rhombohedral La<sub>5</sub>ScO<sub>9</sub> (lanthanum scandium oxide) [#146] | SevenNet-l3i5+D3(BJ) (machine-learned potential) | minimum optical phonon frequency ω<sub>min</sub> at the Γ point (imaginary modes negative) 78.86 cm^-1
HfSiC2 [P63mc], +1.5% biaxial strain in the (10-10) plane, other dimensions held | HSE06@PBE | calculated band gap 1.8 eV
GaCrO3 [R3c] | GGA-PBE | atomic volume 10 Å³/atom
tetragonal Y-Mn-Bi compound YMnBi<sub>2</sub> [#139], biaxial ε<sub>∥</sub> = +4.5%, (100) plane | MACE-MPA-0 (machine-learned potential) | atomic volume 27 Å³/atom
monoclinic Ge<sub>3</sub>SiTi<sub>2</sub> [#5], under uniaxial strain of +1% in the [001] direction, other dimensions fixed | GGA-PBEsol | calculated band gap 0.0 eV
rhombohedral AsCrCuI [#160], biaxial ε<sub>∥</sub> = +3%, (0001) plane | CHGNet 0.3.0 (machine-learned potential) | atomic volume 25 Å³/atom
trigonal Cd<sub>3</sub>Mg<sub>3</sub>S<sub>5</sub>Se [#156] | GGA-PBEsol | formation energy from the elements -1.0 eV per atom
Al2Cu [P-3m1], +1.5% uniaxial strain along [1-100] | r²SCAN | D(E) averaged from about 0.2 eV below to about 0.2 eV above E<sub>F</sub> 0.228 states/eV per atom | average band velocity magnitude at E<sub>F</sub> 10.33 10⁵ m/s | ΔE vs. the undeformed cell 0.897 meV per atom | uniaxial stress σ (positive in tension) 1.689 GPa
Sn2SSe [P4/mmm] | LDA | atomic volume 24 Å³/atom
NaBiS2 [Fdd2] | PET-MAD-S 1.6 (machine-learned potential) | formation energy from the elements -0.9 eV per atom
beta-ClCu, +1.6% [1-100] uniaxial strain | GFN1-xTB (tight binding) | atomic volume 21 Å³/atom; vs lab value: unstrained ClCu (P63mc): volume = 21.25 Å³/atom (diffraction)
orthorhombic Pb<sub>2</sub>SnTiO<sub>6</sub> (lead tin titanium oxide) [#25] | GGA-PBEsol | hole effective mass m<sub>h</sub>* harmonically averaged over directions 0.556 m_e
cubic perovskite NbO<sub>3</sub>Sr [#221] | GGA-PBE | D(E) averaged from about 0.2 eV below to about 0.2 eV above E<sub>F</sub> 0.234 states/eV per atom
MoReS4, sheet, +1% uniaxial strain in its plane, at right angles to a shortest lattice vector, other dimensions held | GGA-PBE | D(E) averaged from about 0.2 eV below to about 0.2 eV above E<sub>F</sub> 0.564 states/eV per atom | ΔE vs. the undeformed cell 0.813 meV per atom | 2D uniaxial stress σ (positive in tension) 0.864 N/m
orthorhombic GeS [Pnma], +3.6% biaxial strain in the (100) plane, other dimensions held | rev-vdW-DF2 | ΔE vs. the undeformed cell 15.16 meV per atom | avg. in-plane stress (+ = tension) 3.055 GPa
orthorhombic Mn-Pt-Pd-Ni compound MnPtPd<sub>2</sub>Ni<sub>4</sub> [#47] | GGA-PBE | cell parameter a 3.646 Å | cell length b 3.763 Å | lattice constant c 7.590 Å | density ρ 11.12 g/cc | average nearest-neighbor distance 2.605 Å
monoclinic CN<sub>2</sub>Nb<sub>3</sub> [#12], +2.4% [001] uniaxial strain | r²SCAN | calculated band gap 0.0 eV
BaPbZr2O6 [Amm2] | GGA-PBEsol | minimum optical phonon frequency ω<sub>min</sub> at the Γ point (imaginary modes negative) -39.89 cm^-1
orthorhombic HfTi<sub>2</sub>TaO<sub>8</sub> (hafnium titanium tantalum oxide) [#47] | SevenNet-l3i5 (machine-learned potential) | minimum optical phonon frequency ω<sub>min</sub> at the Γ point (imaginary modes negative) -175.6 cm^-1
monoclinic Ga<sub>5</sub>AlP<sub>6</sub> (gallium aluminum phosphide) [#8], biaxial ε<sub>∥</sub> = +1.5%, (001) plane | GGA-PBEsol | maximum distance from Ga to its first-shell neighbors 2.382 Å | relative change in the (001) interplanar spacing -1.111 %
monoclinic Ti<sub>3</sub>MoSi<sub>4</sub> (titanium molybdenum silicide) [#6] | r²SCAN | D(E) averaged from about 0.2 eV below to about 0.2 eV above E<sub>F</sub> 0.538 states/eV per atom
Sn2Ge2SeTe3, sheet | LDA | calculated band gap 0.3 eV
CoPtSi4 [P4/mmm] | LAK | D(E) averaged from about 0.2 eV below to about 0.2 eV above E<sub>F</sub> 0.200 states/eV per atom
trigonal InNO<sub>4</sub> [#154], -3% [11-20] uniaxial strain | HSE06@PBE | calculated smallest direct gap 3.837 eV
MoTe<sub>2</sub> (molybdenum telluride), nanosheet, uniaxially strained in-plane by +1.6%, normal to a shortest lattice vector, remaining dimensions unchanged | r²SCAN | ionization potential 5.1 eV
WC-type MoN [P-6m2] | LDA | D(E) averaged from about 0.2 eV below to about 0.2 eV above E<sub>F</sub> 0.521 states/eV per atom | average band velocity magnitude at E<sub>F</sub> 6.493 10⁵ m/s
tetragonal GeSb [#123] | r²SCAN | electronic DOS g(E<sub>F</sub>) 0.502 states/eV per atom | average band velocity magnitude at E<sub>F</sub> 12.23 10⁵ m/s
CuCl2 [R-3m] | LDA | net magnetic moment μ 0.0 μ_B/atom
trigonal ScGaN<sub>2</sub> (scandium gallium nitride) [#156] | SCAN | conduction-band effective mass 0.22 m_e
In2AlP3 [I-4m2], on the lattice of In2AlAs3 | GGA-PBE | C<sub>13</sub> 21.14 GPa | C<sub>33</sub> 68.43 GPa | C<sub>44</sub> 39.32 GPa
rock salt SbY, 3 GPa | GGA-PBE | atomic volume 28 Å³/atom; vs lab value: SbY (Fm-3m) at ambient pressure: volume = 29.28 Å³/atom (diffraction)
AlSb (aluminum antimonide) | LDA | Poisson's ratio (Hill) 0.275 | Vickers hardness (empirical model) 4.478 GPa | speed of sound (longitudinal, polycrystalline) 4.724 km/s | shear sound speed (polycrystalline) 2.630 km/s | elastic Debye temperature θ<sub>D</sub> 284.4 K; vs lab value: Poisson's ratio = 0.33 (zincblende), Knoop hardness = 4 GPa, longitudinal speed of sound = 4.91 km/s, transverse speed of sound = 2.84 km/s, Debye temperature = 292 K (referred to 0 K)